Relaxed structures from a DFT study of C on O's site in Sc2O3 (Ia-3)

They can include metastable forms and reference structures, such as a clean host or a free molecule. Learned potentials proposed many of the starting structures, and made any amorphous part.

A periodic cell (CO47Sc32, charge +6), relaxed in r2SCAN with forces of up to 0.20 eV/Å left:
80
Lattice="0 0 -9.8336 0 9.8336 0 9.8336 0 0" pbc="T T T"
Sc 4.967 0.015 -9.798
Sc 7.351 2.137 -9.814
Sc 4.905 4.961 -9.814
Sc 9.825 4.986 -9.794
Sc 7.367 7.058 -9.82
Sc 2.462 7.695 -9.757
O 3.494 1.315 -8.969
O 6.313 3.668 -8.902
O 8.435 8.576 -8.887
O 1.368 6.259 -8.847
O 0.911 3.563 -8.558
O 8.884 1.405 -8.548
O 5.854 6.344 -8.542
O 6.2 0.971 -8.436
O 3.604 4.012 -8.427
O 8.538 5.896 -8.417
O 3.932 8.484 -8.43
O 1.244 9.001 -8.399
Sc 4.942 2.527 -7.782
Sc 9.803 7.383 -7.693
Sc 2.817 0.065 -7.54
Sc 7.672 0.002 -7.438
Sc 7.023 4.935 -7.394
Sc 2.09 4.955 -7.409
Sc 9.682 2.623 -7.107
Sc 4.965 7.31 -7.087
O 4.023 1.403 -6.306
O 8.509 4.015 -6.288
O 3.612 5.927 -6.287
O 6.129 8.873 -6.326
O 5.826 3.54 -6.193
O 0.914 6.285 -6.169
O 8.789 8.417 -6.172
O 8.456 1.308 -5.886
O 1.35 3.546 -5.921
O 6.298 6.197 -5.865
O 1.557 0.569 -5.666
O 3.183 8.78 -5.58
Sc 2.727 2.373 -5.152
Sc 5.068 0.051 -4.983
Sc 7.348 2.83 -4.923
Sc 9.802 4.926 -4.881
Sc 4.963 4.963 -4.909
Sc 2.441 6.87 -4.892
Sc 7.292 7.643 -4.871
Sc 9.495 9.74 -4.945
C 2.336 9.586 -4.831
O 1.486 8.79 -4.054
O 3.075 0.586 -3.965
O 6.194 1.351 -3.948
O 3.601 3.575 -3.895
O 8.428 6.178 -3.941
O 8.982 3.401 -3.644
O 3.968 6.291 -3.613
O 5.813 8.489 -3.645
O 6.269 4.034 -3.525
O 1.269 5.928 -3.5
O 8.53 8.865 -3.463
Sc 5.071 2.667 -2.68
Sc 9.764 7.324 -2.716
Sc 6.985 0.018 -2.407
Sc 2.796 4.967 -2.389
Sc 7.712 4.961 -2.409
Sc 2.167 9.749 -2.163
Sc 4.933 7.368 -2.1
Sc 9.723 2.604 -1.961
O 8.523 0.985 -1.404
O 1.263 4.054 -1.367
O 6.2 5.873 -1.386
O 5.832 1.41 -1.266
O 3.97 3.589 -1.256
O 8.874 6.346 -1.262
O 0.967 8.423 -1.273
O 3.671 8.911 -1.319
O 1.366 1.356 -1.089
O 8.418 3.682 -0.899
O 3.519 6.251 -0.913
O 6.306 8.565 -0.934
Sc 9.767 0.017 0.001
Sc 2.446 2.869 -0.013

A periodic cell (CO47Sc32, charge +5, atomic moments summing to 0.4 μB), relaxed in r2SCAN:
80
Lattice="0 0 -9.8336 0 9.8336 0 9.8336 0 0" pbc="T T T"
Sc 4.957 0.031 -9.807
Sc 9.765 0.029 -9.818
Sc 7.357 2.15 -9.817
Sc 2.443 2.875 -9.831
Sc 4.903 4.973 -9.816
Sc 9.819 4.977 -9.81
Sc 7.362 7.065 -9.822
Sc 2.449 7.725 -9.785
O 3.512 1.332 -8.953
O 6.305 3.679 -8.899
O 1.371 6.267 -8.858
O 8.426 8.575 -8.869
O 0.907 3.575 -8.555
O 8.877 1.417 -8.536
O 5.846 6.358 -8.54
O 3.94 8.486 -8.453
O 6.199 0.979 -8.425
O 3.606 4.024 -8.432
O 8.534 5.9 -8.422
O 1.251 8.999 -8.408
Sc 4.926 2.528 -7.757
Sc 9.807 7.396 -7.686
Sc 2.828 0.069 -7.541
Sc 7.691 0.015 -7.414
Sc 2.086 4.948 -7.414
Sc 7.01 4.951 -7.395
Sc 9.664 2.647 -7.11
Sc 4.955 7.322 -7.076
O 3.985 1.425 -6.27
O 8.5 4.038 -6.292
O 3.615 5.906 -6.297
O 6.143 8.878 -6.338
O 5.843 3.544 -6.194
O 0.91 6.268 -6.177
O 8.828 8.46 -6.151
O 8.473 1.338 -5.871
O 1.337 3.53 -5.921
O 6.292 6.208 -5.856
O 1.602 0.454 -5.712
O 3.236 8.696 -5.633
Sc 5.08 0.073 -4.995
Sc 2.599 2.306 -5.034
Sc 7.353 2.851 -4.912
Sc 4.95 4.943 -4.921
Sc 9.791 4.92 -4.879
Sc 2.437 6.83 -4.897
Sc 7.322 7.67 -4.88
C 2.386 9.486 -4.865
Sc 9.54 9.818 -4.871
O 1.53 8.698 -4.088
O 3.155 0.451 -3.995
O 6.208 1.359 -3.946
O 3.59 3.552 -3.896
O 8.43 6.194 -3.949
O 5.826 8.496 -3.652
O 8.911 3.48 -3.626
O 3.968 6.275 -3.618
O 6.247 4.051 -3.518
O 1.266 5.899 -3.498
O 8.536 8.863 -3.448
Sc 5.073 2.672 -2.683
Sc 9.767 7.321 -2.725
Sc 6.99 0.022 -2.406
Sc 2.8 4.952 -2.39
Sc 7.719 4.956 -2.409
Sc 2.1 9.816 -2.201
Sc 4.914 7.391 -2.114
Sc 9.767 2.556 -2.024
O 8.52 0.981 -1.393
O 1.271 4.036 -1.372
O 6.192 5.89 -1.386
O 5.837 1.422 -1.268
O 3.974 3.589 -1.254
O 8.874 6.35 -1.264
O 0.944 8.448 -1.293
O 3.64 8.958 -1.348
O 1.353 1.347 -0.965
O 8.428 3.673 -0.912
O 3.51 6.265 -0.925
O 6.293 8.572 -0.937

A periodic cell (CO95Sc64, charge +6), relaxed in r2SCAN:
160
Lattice="-9.8336 -9.8336 0 -9.8336 0 -9.8336 0 -9.8336 -9.8336" pbc="T T T"
O -11.239 -11.122 -18.717
O -13.821 -13.367 -18.386
O -16.044 -15.703 -18.298
Sc -11.999 -9.859 -17.271
Sc -12.65 -14.752 -17.228
Sc -14.776 -12.305 -16.867
O -15.615 -18.305 -16.156
O -16.055 -13.861 -16.13
O -13.475 -10.799 -16.144
O -13.855 -16.15 -16.046
O -10.84 -11.269 -16.023
O -18.302 -16.185 -15.785
O -13.375 -13.485 -15.692
O -11.149 -8.539 -15.745
O -8.247 -9.288 -15.519
Sc -16.905 -17.317 -15.022
Sc -12.294 -16.856 -14.786
Sc -9.879 -14.781 -14.758
Sc -14.728 -14.71 -14.76
Sc -10.155 -9.95 -14.807
Sc -17.222 -12.656 -14.748
Sc -12.393 -12.012 -14.726
C -7.47 -10.108 -14.685
Sc -9.82 -4.926 -14.728
O -8.323 -10.901 -13.912
O -13.499 -18.333 -13.777
O -11.249 -13.475 -13.787
O -6.733 -9.275 -13.814
O -13.331 -8.578 -13.835
O -16.081 -16.144 -13.724
O -10.796 -16.159 -13.475
O -15.704 -13.397 -13.45
O -13.821 -11.247 -13.451
O -10.655 -6.466 -13.476
O -13.436 -15.645 -13.356
O -18.383 -13.855 -13.359
O -8.56 -13.745 -13.339
O -11.098 -10.805 -13.309
Sc -9.917 -12.387 -12.575
Sc -14.584 -17.022 -12.511
Sc -11.938 -14.768 -12.269
Sc -2.816 -9.858 -12.269
Sc -12.67 -9.841 -12.276
Sc -11.958 -4.902 -12.277
Sc -16.88 -14.728 -12.245
Sc -9.841 -17.227 -11.965
Sc -4.887 -12.324 -11.956
Sc -7.664 -9.956 -12.01
Sc -14.762 -12.314 -11.934
Sc -9.939 -7.255 -11.783
O -8.552 -15.686 -11.261
O -11.148 -18.728 -11.242
O -13.474 -13.838 -11.211
O -16.04 -10.792 -11.199
O -6.149 -10.77 -11.202
O -11.116 -8.893 -11.24
O -8.56 -5.829 -11.179
O -10.785 -13.364 -11.112
O -8.864 -11.277 -11.147
O -18.737 -11.243 -11.102
O -13.811 -8.462 -11.132
O -3.996 -8.446 -11.106
O -5.869 -6.291 -11.082
O -10.785 -3.528 -11.114
O -8.445 -8.512 -10.936
O -11.234 -16.045 -10.772
O -6.29 -13.461 -10.785
O -13.358 -11.141 -10.771
O -3.521 -11.131 -10.785
O -16.168 -13.46 -10.75
O -11.249 -6.183 -10.741
Sc -7.383 -16.857 -9.894
Sc -9.837 -14.772 -9.851
Sc -14.725 -9.849 -9.874
Sc -12.3 -12.658 -9.837
Sc -7.349 -12.01 -9.765
Sc -17.234 -11.945 -9.847
Sc -9.875 -9.867 -9.804
Sc -4.89 -9.844 -9.775
Sc -12.308 -7.754 -9.826
Sc -2.471 -7.713 -9.842
Sc -7.379 -7.012 -9.797
Sc -9.838 -4.869 -9.795
Sc -4.935 -4.92 -9.815
Sc -12.299 -2.81 -9.827
O -16.134 -8.542 -8.963
O -8.441 -13.484 -8.897
O -11.224 -11.139 -8.914
O -6.345 -8.563 -8.916
O -13.337 -6.207 -8.919
O -3.544 -6.21 -8.894
O -8.459 -3.596 -8.865
O -8.906 -16.148 -8.584
O -13.811 -13.363 -8.552
O -10.759 -8.469 -8.557
O -0.969 -8.434 -8.559
O -11.128 -13.837 -8.453
O -15.716 -11.217 -8.455
O -5.865 -11.242 -8.537
O -8.562 -10.796 -8.463
O -13.45 -8.913 -8.46
O -8.913 -6.309 -8.537
O -3.646 -8.89 -8.429
O -6.226 -5.853 -8.412
O -11.126 -3.96 -8.418
O -8.577 -0.848 -8.393
Sc -14.698 -7.345 -7.812
Sc -9.851 -12.323 -7.715
Sc -4.946 -7.384 -7.71
Sc -9.843 -2.465 -7.728
Sc -16.818 -9.805 -7.574
Sc -7.719 -14.742 -7.428
Sc -11.933 -9.848 -7.394
Sc -7.058 -9.843 -7.362
Sc -7.756 -4.934 -7.377
Sc -2.814 -4.942 -7.394
Sc -0.167 -7.218 -7.141
Sc -4.839 -2.56 -7.089
Sc -9.84 -7.392 -7.019
O -13.515 -10.815 -6.349
O -8.577 -8.905 -6.309
O -11.147 -5.869 -6.31
O -1.313 -5.835 -6.302
O -6.212 -3.906 -6.314
O -8.903 -13.424 -6.206
O -10.805 -11.257 -6.21
O -5.878 -8.46 -6.209
O -3.973 -6.336 -6.199
O -8.921 -3.523 -6.186
O -6.329 -11.148 -5.86
O -3.517 -3.659 -5.875
O -11.285 -8.572 -5.849
O -8.458 -6.197 -5.843
O -6.626 -1.081 -5.596
Sc -14.559 -9.814 -4.989
Sc -12.267 -11.996 -4.916
Sc -9.843 -9.854 -4.905
Sc -4.947 -9.852 -4.928
Sc -7.392 -7.735 -4.914
Sc -2.481 -7.048 -4.902
Sc -4.889 -4.953 -4.908
Sc -7.388 -3.003 -4.909
O -8.459 -11.149 -3.967
O -6.302 -6.204 -3.993
O -1.388 -3.693 -3.983
O -4.008 -1.373 -3.671
O -8.905 -8.466 -3.634
O -5.851 -3.542 -3.639
O -11.152 -10.813 -3.52
O -6.204 -8.903 -3.521
O -3.587 -5.881 -3.539
Sc -9.835 -12.303 -2.795
Sc -4.925 -7.396 -2.821
Sc -7.724 -9.844 -2.464
Sc -7.009 -4.941 -2.447
O -3.623 -3.984 -1.415
O -5.849 -6.312 -1.309
O -8.459 -8.552 -0.948
Sc -9.862 -9.826 -0.038
Sc -4.913 -4.917 -0.014

A periodic cell (CO95Sc64, charge +5, atomic moments summing to 0.4 μB), relaxed in r2SCAN:
160
Lattice="-9.8336 -9.8336 0 -9.8336 0 -9.8336 0 -9.8336 -9.8336" pbc="T T T"
O -11.235 -11.132 -18.714
O -13.817 -13.372 -18.389
O -16.045 -15.701 -18.308
Sc -12.644 -14.761 -17.233
Sc -11.975 -9.865 -17.249
Sc -14.769 -12.311 -16.871
O -15.667 -18.282 -16.12
O -13.832 -16.158 -16.051
O -16.05 -13.862 -16.139
O -13.467 -10.805 -16.146
O -10.805 -11.239 -16.001
O -18.315 -16.194 -15.787
O -13.373 -13.492 -15.696
O -11.138 -8.525 -15.737
O -8.211 -9.418 -15.564
Sc -17.049 -17.398 -14.892
Sc -12.291 -16.863 -14.787
Sc -14.738 -14.736 -14.775
Sc -17.218 -12.67 -14.75
Sc -12.363 -12.009 -14.737
C -7.429 -10.22 -14.716
Sc -10.114 -9.885 -14.728
Sc -9.832 -4.929 -14.723
O -8.285 -11.008 -13.943
O -13.488 -18.338 -13.777
O -11.243 -13.494 -13.796
O -6.663 -9.423 -13.844
O -13.326 -8.587 -13.832
O -16.077 -16.168 -13.731
O -10.795 -16.175 -13.472
O -15.703 -13.416 -13.455
O -13.815 -11.26 -13.455
O -10.726 -6.391 -13.464
O -13.434 -15.648 -13.362
O -18.383 -13.861 -13.357
O -8.563 -13.789 -13.339
O -11.104 -10.835 -13.301
Sc -9.906 -12.399 -12.586
Sc -14.579 -17.026 -12.517
Sc -16.881 -14.752 -12.251
Sc -11.936 -14.774 -12.272
Sc -12.664 -9.854 -12.272
Sc -2.819 -9.864 -12.273
Sc -11.951 -4.924 -12.279
Sc -9.84 -17.238 -11.96
Sc -4.905 -12.31 -11.963
Sc -7.735 -9.895 -12.049
Sc -14.76 -12.327 -11.941
Sc -9.888 -7.319 -11.858
O -8.55 -15.698 -11.259
O -11.145 -18.74 -11.239
O -13.472 -13.849 -11.21
O -8.884 -11.266 -11.162
O -16.039 -10.804 -11.204
O -6.186 -10.739 -11.223
O -11.12 -8.907 -11.234
O -8.553 -5.859 -11.19
O -10.784 -13.37 -11.117
O -18.736 -11.252 -11.107
O -13.813 -8.47 -11.131
O -3.989 -8.449 -11.11
O -5.864 -6.304 -11.082
O -10.783 -3.54 -11.117
O -11.232 -16.053 -10.773
O -16.168 -13.476 -10.756
O -6.297 -13.455 -10.79
O -13.362 -11.152 -10.77
O -3.53 -11.135 -10.788
O -8.461 -8.538 -10.801
O -11.232 -6.213 -10.762
Sc -7.381 -16.863 -9.89
Sc -9.833 -14.773 -9.854
Sc -14.724 -9.855 -9.87
Sc -12.301 -12.664 -9.835
Sc -17.234 -11.959 -9.847
Sc -7.36 -11.992 -9.791
Sc -9.877 -9.864 -9.799
Sc -4.903 -9.848 -9.79
Sc -12.301 -7.75 -9.832
Sc -2.469 -7.728 -9.838
Sc -7.383 -7.025 -9.791
Sc -9.845 -4.9 -9.813
Sc -4.938 -4.93 -9.812
Sc -12.298 -2.817 -9.833
O -16.134 -8.547 -8.962
O -8.44 -13.486 -8.902
O -11.233 -11.151 -8.902
O -6.328 -8.566 -8.899
O -13.346 -6.211 -8.919
O -3.54 -6.218 -8.895
O -8.461 -3.611 -8.873
O -8.906 -16.15 -8.587
O -0.96 -8.443 -8.558
O -11.132 -13.848 -8.457
O -13.818 -13.367 -8.547
O -15.711 -11.228 -8.467
O -5.866 -11.249 -8.548
O -8.563 -10.808 -8.457
O -13.462 -8.913 -8.45
O -10.774 -8.474 -8.545
O -8.915 -6.32 -8.534
O -3.636 -8.905 -8.431
O -6.222 -5.864 -8.412
O -11.123 -3.969 -8.425
O -8.567 -0.865 -8.409
Sc -14.722 -7.351 -7.788
Sc -9.85 -12.332 -7.715
Sc -4.937 -7.398 -7.711
Sc -9.843 -2.467 -7.717
Sc -16.813 -9.813 -7.567
Sc -7.715 -14.755 -7.424
Sc -11.941 -9.857 -7.395
Sc -7.051 -9.855 -7.366
Sc -7.761 -4.948 -7.386
Sc -2.825 -4.943 -7.393
Sc -0.175 -7.21 -7.142
Sc -4.859 -2.564 -7.079
Sc -9.839 -7.406 -7.019
O -13.516 -10.826 -6.359
O -8.573 -8.919 -6.31
O -11.139 -5.883 -6.314
O -1.32 -5.828 -6.304
O -6.21 -3.948 -6.322
O -8.899 -13.429 -6.208
O -10.802 -11.263 -6.208
O -5.872 -8.471 -6.205
O -3.972 -6.344 -6.199
O -8.926 -3.556 -6.193
O -6.322 -11.158 -5.861
O -3.524 -3.663 -5.871
O -11.282 -8.582 -5.844
O -8.454 -6.217 -5.845
O -6.582 -1.177 -5.649
Sc -14.561 -9.802 -5.006
Sc -12.272 -11.996 -4.915
Sc -9.843 -9.863 -4.907
Sc -4.938 -9.863 -4.925
Sc -7.387 -7.75 -4.915
Sc -2.481 -7.043 -4.892
Sc -9.878 -4.969 -4.926
Sc -4.89 -4.968 -4.908
Sc -7.388 -3.055 -4.913
O -8.456 -11.159 -3.972
O -6.308 -6.219 -3.991
O -1.39 -3.678 -3.983
O -4.002 -1.374 -3.676
O -8.903 -8.475 -3.633
O -5.845 -3.563 -3.639
O -11.148 -10.812 -3.518
O -6.202 -8.917 -3.52
O -3.611 -5.889 -3.529
Sc -9.837 -12.311 -2.798
Sc -4.927 -7.408 -2.818
Sc -7.723 -9.857 -2.464
Sc -7.006 -4.95 -2.444
O -3.63 -3.979 -1.418
O -5.848 -6.319 -1.308
O -8.455 -8.562 -0.948
Sc -9.858 -9.84 -0.035
Sc -4.911 -4.917 -0.017

A periodic cell (CO47Sc32, charge +6), relaxed in r2SCAN with forces of up to 0.25 eV/Å left:
80
Lattice="0 0 -9.8336 0 9.8336 0 9.8336 0 0" pbc="T T T"
Sc 4.928 0.002 -9.775
Sc 4.954 4.974 -9.797
Sc 7.38 7.022 -9.786
Sc 2.496 7.715 -9.784
Sc 7.32 2.205 -9.731
Sc 2.605 2.958 -9.7
Sc 0.011 4.927 -9.734
Sc 9.802 9.688 -9.567
O 3.404 1.266 -8.991
O 6.334 3.657 -8.86
O 1.394 6.212 -8.879
O 8.429 8.538 -8.812
O 8.911 1.403 -8.598
O 0.984 3.522 -8.511
O 5.886 6.329 -8.52
O 3.964 8.457 -8.534
O 6.187 0.98 -8.411
O 3.672 4.012 -8.389
O 8.562 5.831 -8.409
O 1.268 8.866 -8.324
Sc 4.959 2.501 -7.699
Sc 9.826 7.285 -7.664
Sc 2.839 9.822 -7.362
Sc 7.657 0.029 -7.328
Sc 2.128 4.949 -7.334
Sc 7.041 4.922 -7.347
Sc 0.016 2.499 -7.001
Sc 4.899 7.363 -7.04
O 4.035 1.39 -6.255
O 8.552 3.963 -6.29
O 3.657 5.847 -6.293
O 6.18 8.89 -6.311
O 1.368 0.996 -6.221
O 5.866 3.519 -6.186
O 0.965 6.317 -6.176
O 8.843 8.387 -6.159
O 8.511 1.238 -5.817
O 1.389 3.659 -5.814
O 6.322 6.198 -5.847
O 3.517 8.552 -5.825
Sc 0.122 9.693 -5.197
Sc 2.664 2.238 -5.061
Sc 9.827 4.972 -4.952
Sc 7.288 7.65 -4.978
Sc 4.929 9.829 -4.959
Sc 7.358 2.794 -4.932
Sc 4.95 4.93 -4.895
Sc 2.521 6.97 -4.928
O 6.266 1.288 -3.955
O 3.58 3.663 -3.953
O 1.371 8.455 -4.012
O 8.489 6.373 -3.892
O 8.906 3.598 -3.658
O 3.508 1.016 -3.571
O 4.008 6.324 -3.598
O 5.908 8.444 -3.616
O 6.246 3.986 -3.518
O 1.308 5.784 -3.462
O 8.736 9.256 -3.265
O 0.526 0.977 -3.141
Sc 4.94 2.522 -2.782
Sc 0.126 7.223 -2.712
C 9.328 0.366 -2.635
Sc 2.34 9.536 -2.631
Sc 7.681 5.01 -2.462
Sc 2.881 4.924 -2.429
Sc 6.761 9.828 -2.421
Sc 9.781 2.844 -2.138
Sc 4.958 7.321 -2.077
O 8.798 0.858 -1.562
O 3.701 8.861 -1.396
O 1.373 3.874 -1.335
O 6.239 5.873 -1.349
O 0.978 8.681 -1.269
O 5.928 1.414 -1.248
O 4.046 3.559 -1.246
O 8.958 6.311 -1.224
O 8.427 3.63 -0.96
O 3.536 6.22 -0.905
O 6.326 8.56 -0.894

A periodic cell (CO95Sc64, charge +6), relaxed in r2SCAN:
160
Lattice="-9.8336 -9.8336 0 -9.8336 0 -9.8336 0 -9.8336 -9.8336" pbc="T T T"
O -11.238 -11.117 -18.712
O -13.82 -13.347 -18.386
O -16.04 -15.68 -18.273
Sc -11.992 -9.828 -17.25
Sc -12.652 -14.741 -17.211
Sc -14.799 -12.288 -16.901
Sc -9.841 -7.341 -16.861
O -13.495 -10.783 -16.17
O -15.621 -18.27 -16.067
O -16.039 -13.798 -16.139
O -8.464 -8.841 -16.059
O -13.83 -16.115 -16.04
O -10.825 -11.292 -16.03
O -18.268 -16.016 -15.684
O -13.365 -13.461 -15.71
O -11.16 -8.61 -15.646
Sc -9.731 -9.973 -15.074
Sc -17.003 -17.423 -14.926
Sc -12.309 -16.845 -14.755
Sc -12.398 -12.014 -14.847
Sc -14.748 -14.724 -14.748
Sc -17.209 -12.62 -14.737
O -8.486 -11.217 -13.89
O -13.404 -18.361 -13.811
O -16.117 -15.992 -13.809
O -11.189 -13.309 -13.765
O -13.365 -8.558 -13.823
O -10.787 -16.094 -13.477
O -15.685 -13.325 -13.452
O -13.767 -11.242 -13.474
O -10.748 -6.291 -13.513
O -8.53 -13.859 -13.359
O -6.372 -8.802 -13.407
O -13.458 -15.663 -13.349
O -18.388 -13.831 -13.332
O -10.957 -10.442 -13.127
O -9.343 -8.878 -13.004
Sc -14.732 -17.168 -12.628
Sc -9.731 -12.467 -12.594
Sc -7.508 -10.155 -12.509
C -10.367 -9.495 -12.502
Sc -16.827 -14.703 -12.306
Sc -11.94 -14.745 -12.285
Sc -12.946 -9.847 -12.281
Sc -2.803 -9.82 -12.292
Sc -12.008 -4.835 -12.328
Sc -9.834 -17.197 -11.957
Sc -4.876 -12.334 -11.962
Sc -9.914 -7.011 -11.976
Sc -14.775 -12.31 -11.914
O -10.904 -9.003 -11.431
O -6.178 -10.831 -11.265
O -11.129 -18.707 -11.222
O -8.541 -15.687 -11.216
O -13.442 -13.79 -11.218
O -8.892 -10.977 -11.161
O -16.015 -10.749 -11.219
O -8.483 -5.969 -11.212
O -10.72 -13.332 -11.088
O -18.726 -11.218 -11.1
O -13.748 -8.416 -11.105
O -4 -8.436 -11.128
O -5.824 -6.26 -11.114
O -10.777 -3.545 -11.119
O -11.238 -16.018 -10.783
O -6.328 -13.459 -10.778
O -16.142 -13.448 -10.762
O -3.526 -11.118 -10.779
O -11.258 -6.225 -10.803
O -13.36 -11.112 -10.749
Sc -4.904 -9.833 -9.859
Sc -9.844 -19.641 -9.836
Sc -7.385 -16.868 -9.839
Sc -9.827 -14.783 -9.812
Sc -14.699 -14.718 -9.834
Sc -4.955 -14.723 -9.829
Sc -12.302 -12.67 -9.823
Sc -7.354 -11.963 -9.805
Sc -17.215 -11.925 -9.837
Sc -14.777 -9.838 -9.781
Sc -2.46 -7.706 -9.848
Sc -9.849 -4.863 -9.785
Sc -12.304 -2.792 -9.831
Sc -12.383 -7.647 -9.736
Sc -7.239 -6.861 -9.724
Sc -9.889 -10.008 -9.596
O -6.46 -8.56 -9.032
O -8.445 -13.453 -8.892
O -11.265 -11.139 -8.857
O -16.142 -8.547 -8.882
O -13.363 -6.178 -8.892
O -3.524 -6.198 -8.89
O -8.451 -3.63 -8.914
O -10.753 -8.435 -8.66
O -5.894 -11.213 -8.571
O -8.882 -6.307 -8.561
O -8.887 -16.148 -8.53
O -13.8 -13.346 -8.54
O -15.688 -11.222 -8.53
O -0.97 -8.429 -8.519
O -11.125 -3.988 -8.451
O -11.128 -13.824 -8.428
O -8.575 -10.822 -8.4
O -13.461 -8.858 -8.424
O -3.68 -8.896 -8.45
O -6.175 -5.824 -8.414
O -8.557 -0.922 -8.386
Sc -9.834 -2.474 -7.76
Sc -9.865 -12.364 -7.661
Sc -4.891 -7.367 -7.717
Sc -14.758 -7.337 -7.734
Sc -7.707 -14.732 -7.39
Sc -16.826 -9.859 -7.391
Sc -7.052 -9.816 -7.369
Sc -7.744 -4.901 -7.352
Sc -2.809 -4.92 -7.37
Sc -11.983 -9.818 -7.313
Sc -9.832 -7.363 -7.03
Sc -4.906 -2.474 -7.02
O -13.478 -10.764 -6.305
O -8.566 -8.884 -6.329
O -5.877 -8.443 -6.253
O -1.29 -5.877 -6.309
O -11.134 -5.842 -6.323
O -6.198 -3.995 -6.329
O -8.883 -13.349 -6.192
O -10.797 -11.222 -6.199
O -3.971 -6.341 -6.213
O -8.899 -3.521 -6.223
O -6.334 -11.106 -5.876
O -11.242 -8.525 -5.887
O -8.465 -6.195 -5.86
O -3.524 -3.633 -5.854
O -6.317 -1.292 -5.824
Sc -9.829 -14.692 -4.953
Sc -4.961 -9.817 -4.975
Sc -2.476 -7.047 -4.957
Sc -7.334 -2.885 -4.97
Sc -12.296 -11.941 -4.904
Sc -14.715 -9.847 -4.933
Sc -9.838 -9.833 -4.907
Sc -7.395 -7.717 -4.918
Sc -9.852 -4.924 -4.946
Sc -4.907 -4.925 -4.929
O -8.449 -11.12 -3.966
O -6.302 -6.211 -3.988
O -1.402 -3.621 -3.978
O -8.895 -8.43 -3.638
O -3.608 -5.871 -3.556
O -5.853 -3.536 -3.636
O -3.999 -1.377 -3.63
O -11.13 -10.767 -3.521
O -6.19 -8.898 -3.539
Sc -9.833 -12.27 -2.791
Sc -4.939 -7.342 -2.832
Sc -7.725 -9.82 -2.455
Sc -7.01 -4.953 -2.451
O -3.638 -3.986 -1.392
O -5.838 -6.32 -1.287
O -8.45 -8.539 -0.939

A periodic cell (CO47Sc32, charge +6), relaxed in HSE06 with forces of up to 0.28 eV/Å left:
80
Lattice="0 0 -9.8336 0 9.8336 0 9.8336 0 0" pbc="T T T"
Sc 4.966 0.021 -9.804
Sc 9.762 0.018 -9.821
Sc 7.347 2.138 -9.812
Sc 4.903 4.958 -9.816
Sc 9.826 4.988 -9.793
Sc 7.363 7.059 -9.819
Sc 2.461 7.697 -9.759
O 3.495 1.317 -8.965
O 6.303 3.664 -8.895
O 8.436 8.574 -8.883
O 1.37 6.262 -8.847
O 0.91 3.571 -8.553
O 8.877 1.409 -8.542
O 5.858 6.332 -8.544
O 6.202 0.971 -8.443
O 3.6 4.007 -8.432
O 8.533 5.896 -8.423
O 3.937 8.48 -8.427
O 1.251 9 -8.405
Sc 4.942 2.527 -7.78
Sc 9.805 7.375 -7.703
Sc 2.828 0.059 -7.548
Sc 7.671 0.005 -7.44
Sc 7.019 4.934 -7.393
Sc 2.089 4.952 -7.412
Sc 9.664 2.645 -7.114
Sc 4.979 7.298 -7.098
O 4.02 1.401 -6.307
O 8.502 4.019 -6.279
O 3.614 5.936 -6.285
O 6.122 8.871 -6.323
O 5.832 3.543 -6.195
O 0.918 6.273 -6.171
O 8.78 8.409 -6.191
O 8.467 1.31 -5.885
O 1.351 3.53 -5.924
O 6.296 6.202 -5.865
O 1.562 0.565 -5.657
O 3.175 8.787 -5.569
Sc 2.734 2.37 -5.159
Sc 5.074 0.05 -4.978
Sc 9.491 9.719 -4.976
Sc 7.352 2.835 -4.918
Sc 9.8 4.923 -4.88
Sc 4.968 4.959 -4.912
Sc 2.44 6.863 -4.893
Sc 7.296 7.646 -4.874
C 2.337 9.587 -4.825
O 1.49 8.8 -4.055
O 3.071 0.578 -3.965
O 6.187 1.354 -3.948
O 3.608 3.562 -3.9
O 8.427 6.178 -3.934
O 8.986 3.409 -3.636
O 3.966 6.28 -3.615
O 5.827 8.491 -3.643
O 6.277 4.036 -3.525
O 1.269 5.935 -3.502
O 8.54 8.868 -3.478
Sc 5.086 2.681 -2.678
Sc 9.747 7.313 -2.71
Sc 6.99 0.018 -2.406
Sc 2.801 4.968 -2.384
Sc 7.707 4.968 -2.4
Sc 2.17 9.735 -2.152
Sc 4.933 7.366 -2.1
Sc 9.706 2.623 -1.94
O 8.52 0.988 -1.392
O 1.27 4.054 -1.36
O 6.2 5.879 -1.379
O 5.838 1.411 -1.274
O 3.968 3.592 -1.262
O 8.867 6.343 -1.259
O 0.96 8.427 -1.278
O 3.672 8.909 -1.312
O 1.361 1.358 -1.112
O 8.408 3.691 -0.891
O 3.522 6.255 -0.913
O 6.302 8.567 -0.939
Sc 2.446 2.872 -0.01
